DFT results

crystal & space group & case & functional & result & expt. \\
\hline
LaYO3 (lanthanum yttrium oxide) & P3m1 & - & PW91 & minimum optical phonon frequency ω_min at the Γ point (imaginary modes negative) 118.3 1/cm & - \\
YSc2GaN4 & C2/m & ε_[001] = -2.4%, uniaxial & GGA-PBEsol & maximum first-shell N–neighbour separation r_max 2.645 Å; avg. transverse strain εT 0.879 % & - \\
InAlN2 & Pmn21 & - & HSE03 & calculated Eg 1.85 eV & Al0.5In0.5N (alloy, wurtzite, P63mc): optical gap 2.56 eV (film, sputtered on sapphire, degenerate n-type 10^20-10^21 cm-3, Burstein-Moss shifted) \\
AlSb (aluminum antimonide) & F-43m & - & PET-OMat-S (machine-learned potential) & Hill-averaged shear modulus GH 27.91 GPa; E_VRH 70.40 GPa; elastic modulus C11 74.55 GPa; elastic modulus C12 36.45 GPa; elastic modulus C44 36.04 GPa; Poisson's ratio (Voigt–Reuss–Hill average) 0.261 & shear modulus 31.9 GPa, Young's modulus 79.4 GPa (zincblende, isotropic polycrystal average), C11 87.7 GPa, C12 44.27 GPa (single crystal, 300 K), C44 40.76 GPa, Poisson's ratio 0.33 (zincblende) \\
AuGa4 & Ccce & - & PET-OMat-S (machine-learned potential) & average volume per atom 19.3 Å³/atom & - \\
MnFe2PdNi8 & P4mm & +1.5% uniaxial strain along [001] & PET-OMat-S (machine-learned potential) & ΔE vs. the undeformed cell 1.108 meV atom⁻¹; uniaxial stress (tension positive) 2.114 GPa & - \\
Mn2SSe & C222 & +2.25% shear, axes [001] and [100] & GGA-PBEsol & magnetic moment 0.00 μ_B/atom & - \\
SnCSi2O8 & C2 & biaxial ε∥ = +1.5%, (010) plane & GGA-PBE & a-axis length 6.667 Å; b-axis length 6.480 Å; lattice parameter c 7.235 Å; D_calc 3.346 g/cc; average distance from each atom to its closest neighbor 1.567 Å; d_min(Sn–first shell) 1.963 Å & - \\